Computed values

Task: estimate the r²SCAN, of the electrons alone, at long wavelengths result for Er<sub>3</sub>LiSiS<sub>7</sub> [P6<sub>3</sub>, no. 173].
Answer: birefringence 0.021 and index of refraction (n) 2.550

Task: estimate the r²SCAN, of the electrons alone, at long wavelengths result for ZnBi<sub>2</sub>O<sub>3</sub>Cl<sub>2</sub> [Pnma, no. 62].
Answer: birefringence 0.035 and index of refraction (n) 2.057

Q: What does r²SCAN, of the electrons alone, at long wavelengths give for PbSb2Te4 [P-3m1]?
A: The birefringence is 1.892 and the index of refraction (n) is 4.702.

Task: estimate the r²SCAN, of the electrons alone, at long wavelengths result for Pb2SnF6 [Pnma].
Answer: birefringence 0.046 and index of refraction (n) 1.868

Q: What does HSE06, of the electrons alone, at long wavelengths give for CaCs<sub>2</sub>GeF<sub>6</sub> [Fm-3m, no. 225]?
A: The birefringence is 0.000 and the index of refraction (n) is 1.575.

Q: What does r²SCAN, of the electrons alone give for PbSrCl<sub>4</sub> [Pmn2<sub>1</sub>, no. 31]?
A: The birefringence is 0.026 and the index of refraction (n) is 1.964.

Q: What does r²SCAN, of the electrons alone give for Sn3O4 [C2/m]?
A: The birefringence is 0.395 and the index of refraction (n) is 2.453.

Q: What does r²SCAN, of the electrons alone, at long wavelengths give for Ti2(CN2)N2 [P-3m1]?
A: The birefringence is 0.303 and the index of refraction (n) is 3.020.

Task: estimate the r²SCAN, of the electrons alone, at long wavelengths result for BaSbO3 [R-3].
Answer: birefringence 0.019 and index of refraction (n) 2.447

Task: estimate the r²SCAN, of the electrons alone, at long wavelengths result for Be<sub>2</sub>OsC<sub>6</sub>N<sub>6</sub> [Immm, no. 71].
Answer: birefringence 0.110 and index of refraction (n) 1.651

Q: What does r²SCAN, of the electrons alone, at long wavelengths give for YOBr [P4/nmm, no. 129]?
A: The birefringence is 0.137 and the index of refraction (n) is 1.989.

Q: What does r²SCAN, of the electrons alone give for LiP [P3<sub>2</sub>21, no. 154]?
A: The birefringence is 0.924 and the index of refraction (n) is 3.530.

Q: What does r²SCAN, of the electrons alone, at long wavelengths give for NaAsTe2 [R-3m]?
A: The birefringence is 1.858 and the index of refraction (n) is 4.100.

Task: estimate the r²SCAN, of the electrons alone, at long wavelengths result for ScNaTe<sub>2</sub> [R-3m, no. 166].
Answer: birefringence 0.604 and index of refraction (n) 2.825

Task: estimate the r²SCAN, of the electrons alone, at long wavelengths result for Cs<sub>2</sub>GeO<sub>3</sub> [Cmcm, no. 63].
Answer: birefringence 0.041 and index of refraction (n) 1.713

Task: estimate the r²SCAN, of the electrons alone, at long wavelengths result for Li<sub>2</sub>SO<sub>4</sub> [I4/m, no. 87].
Answer: birefringence 0.016 and index of refraction (n) 1.400
As measured, Li2SO4 (P21/c) has a size of the birefringence of 0.01 (at 589 nm) and a refractive index of 1.465 (at 589 nm, sodium D line).

Q: What does r²SCAN, of the electrons alone give for RaPb2F6 [Immm]?
A: The birefringence is 0.003 and the index of refraction (n) is 1.695.

Task: estimate the r²SCAN, of the electrons alone, at long wavelengths result for Pb2ThSe4 [I-42d].
Answer: birefringence 0.158 and index of refraction (n) 3.547

Q: What does r²SCAN, of the electrons alone give for K6PdTe2 [Immm]?
A: The birefringence is 0.066 and the index of refraction (n) is 1.992.

Q: What does r²SCAN, of the electrons alone, at long wavelengths give for HgYRbS<sub>3</sub> [P2<sub>1</sub>/m, no. 11]?
A: The birefringence is 0.363 and the index of refraction (n) is 2.138.

Task: estimate the r²SCAN, of the electrons alone, at long wavelengths result for RuSi4P4 [P1].
Answer: birefringence 0.102 and index of refraction (n) 3.671

Task: estimate the r²SCAN, of the electrons alone, at long wavelengths result for Tl2HgGeSe4 [I-42m].
Answer: birefringence 0.200 and index of refraction (n) 3.032

Task: estimate the r²SCAN, of the electrons alone, at long wavelengths result for Mg<sub>2</sub>RuC<sub>6</sub>N<sub>6</sub> [P-31m, no. 162].
Answer: birefringence 0.174 and index of refraction (n) 1.808

Q: What does r²SCAN, of the electrons alone give for ZnBaB<sub>2</sub>O<sub>5</sub> [C2, no. 5]?
A: The birefringence is 0.119 and the index of refraction (n) is 1.706.